DFT results

DFT-PBE run on cubic HgSr (space group Pm-3m), in the unit cell of CaHg finished: ⟨dNN⟩ = 3.291 Å, ⟨dNN⟩ (Sr site, 8-fold coordination) = 3.291 Å
SevenNet-0 (machine-learned potential) run on tetragonal HfO8Si2Sn (space group I-4) (remark: without LO-TO splitting) finished: highest phonon wavenumber at q = 0 (without LO–TO splitting) = 852 cm-1
r2SCAN+D3(BJ) run on hexagonal IPTa (space group P-6m2), ordering with P-6m2 symmetry, 30% of pairs unlike finished: atomic volume = 22 Å^3/atom
PET-OMat-S+D3(BJ) (machine-learned potential) run on cubic cesium tin fluoride (space group Pm-3m) (remark: without LO-TO splitting) finished: highest phonon wavenumber at q = 0 (without LO–TO splitting) = 112 cm-1
TPSS run on ThO2 (space group Fm-3m) finished: atomic volume = 15 Å^3/atom [measured: volume 14.63 Å³/atom (diffraction)]
PBE+D3(BJ) run on BiSbSeTe2 (space group R3m), +1.2% uniaxial strain along [0001] finished: atomic volume = 31 Å^3/atom
DFT-PBEsol run on rhombohedral ordered ZnSe0.5Te0.5 (space group R3m), (0001) plane strained biaxially by +1% finished: unit cell dimension a = 4.186 Å, unit-cell edge length c = 20.16 Å, D_calc = 5.492 g cm⁻³, ⟨dNN⟩ = 2.498 Å, minimum first-shell coordination distance d_min of Te = 2.593 Å, longest Te–X distance (X = first-shell neighbor) = 2.627 Å
DFT-r2SCAN run on ThAl2C (space group R-3m) finished: atomic volume = 20 Å^3/atom